First-principles data

| crystal | space group | system | functional | remark | result | experiment |
|---|---|---|---|---|---|---|
| dhcp Al | P63/mmc | (0001) surface, 7.0 Å film | PW91 | - | work function φ 3.9 eV | Al (phase not stated): work function 4.28 eV (electrode, literature value used for barrier calculation) |
| hexagonal Mo3RuSi4 | P-6m2, No. 187 | - | DFT-PBE | - | average DOS within approximately ±0.4 eV of the Fermi level 0.377 states/eV per atom | - |
| orthorhombic HgMgZn2S2Se2 | Ima2, No. 46 | - | DFT-PBEsol | - | theoretical band-gap energy 0.9 eV | - |
| zinc-blende AlP(110) | F-43m, No. 216 | 17.4 Å film | PW91 | doubtful: it includes the strain energy of another functional's geometry | E_surf 1.0 J m⁻² | - |
| rhombohedral Ba2N | R-3m, No. 166 | neutral Ba monovacancy, 36-atom cell | DFT-PBE | - | average DOS within approximately ±0.4 eV of the Fermi level 0.465 states/eV per atom | - |
| orthorhombic SnS | Pnma, No. 62 | - | GLLB-SC | - | theoretical band-gap energy 1.1 eV | band gap 1.07 eV |
| tetragonal BiFeO2S | P4mm, No. 99 | neutral Fe on the Bi site, 30-atom cell | DFT-HSE06 | - | theoretical width of the largest electronic gap close to E_F 1.920 eV; theoretical occupied-unoccupied gap 1.920 eV; net magnetic moment of the simulation cell (spin only) 5 μB; maximum local spin moment 3.927 μB | - |
| monoclinic CoPdSi2(001) | P2_1, No. 4 | 9.3 Å film | DFT-PBEsol | - | average DOS within approximately ±0.2 eV of the Fermi level 0.588 states/eV per atom | - |
| FeSi-type RuSi | P2_13, No. 198 | Si-site As, 1 in 16 | DFT-r2SCAN | - | substitutional energy 1.4 eV | - |
| CsGaS2-mC16 | C2/c | - | SCAN | doubtful | conduction-band effective mass 0.33 m_e | - |
| monoclinic ScNbO4 | C2/c, No. 15 | - | DFT-r2SCAN | - | conduction-band effective mass 1.55 m_e | - |
| cadmoselite (CdSe) | - | - | DFT-PBEsol | - | K_0 52 GPa | bulk modulus 53.4 GPa |
| orthorhombic PtPdGe2 | Pmn2_1, No. 31 | - | DFT-r2SCAN | - | average DOS within approximately ±0.4 eV of the Fermi level 0.276 states/eV per atom | - |
| monoclinic WMoS2Se2 | Cm, No. 8 | two-dimensional crystal, 1 layer | PBE+D3(BJ) | - | theoretical band-gap energy 1.7 eV | WMoS2Se2 (alloy, P63/mmc): optical gap 1.74 eV (nanostructure, UV-Vis absorbance) |
| La2MnGa6 | - | (111)-oriented film, about 10 Å thick (on the ordered crystal's own axes), with Cd for the outermost Ga | DFT-PBEsol | - | average DOS within approximately ±0.2 eV of the Fermi level 0.983 states/eV per atom; spin polarisation near the Fermi level -2.34 %; maximum local spin moment 3.054 μB | - |
| hexagonal InGaSe2 | P6_3mc, No. 186 | - | PBE+D3(BJ) | - | theoretical lowest direct bandgap 0.409 eV | - |
| tetragonal CdHg4Se5 | I-4m2, No. 119 | - | PET-MAD-S 1.6 (machine-learned potential) | - | ΔH_f -0.4 eV/atom | - |
| nitratine (NaNO3) | R-3c, No. 167 | neutral Na monovacancy, 40-atom cell | DFT-PBEsol | - | net magnetic moment of the simulation cell (spin only) 0.999 μB; maximum local spin moment 0.050 μB | - |
| O3-NaTiO2 | - | Ti-site Zr, 1 in 7 | DFT-PBE | - | average DOS within approximately ±0.4 eV of the Fermi level 0.293 states/eV per atom | - |
| cubic TaNbCo4 | F-43m, No. 216 | Co-site Ni, 1 in 16 | DFT-PBEsol | - | average DOS within approximately ±0.4 eV of the Fermi level 1.439 states/eV per atom; spin polarisation near the Fermi level -1.07 %; maximum local spin moment 0.043 μB | - |
| rhombohedral GeIn2Te4 | R3m, No. 160 | Te-site Br (next to 3 Ge and 3 In), 25% Br | r²SCAN+rVV10 | - | average DOS within approximately ±0.4 eV of the Fermi level 0.305 states/eV per atom | - |
| monoclinic GeSi11 | Cm, No. 8 | neutral Si monovacancy (site 11 of 11), 36-atom cell, Ge-rich | PET-OMat-S (machine-learned potential) | - | E_form 3.6 eV | - |
| hexagonal KMgAs(11-20) | P6_3mc, No. 186 | 4.5 Å film | HSE06@PBE | - | theoretical band-gap energy 1.6 eV | - |
| rhombohedral Al3B2P2As3(11-20) | R3m, No. 160 | 5.6 Å film | MACE-MPA-0 (machine-learned potential) | - | E_surf 0.5 J m⁻² | - |